Calculated properties

Crystal  Space group  measured  Method  Result
LaWN3  Pna21  LaWN3 (R3c): smallest direct gap = 2.2 eV (powder), band gap = 1.2 eV (powder)  r²SCANh  calculated smallest direct band-gap energy Eg,dir 1.51 eV; calculated band gap in the presence of spin-orbit coupling 1.51 eV; calculated density 9.39 g/cc; energy relative to the most stable decomposition products 6 meV/atom
Co9O10  C2  -  r²SCAN+U  calculated smallest direct band-gap energy Eg,dir 1.16 eV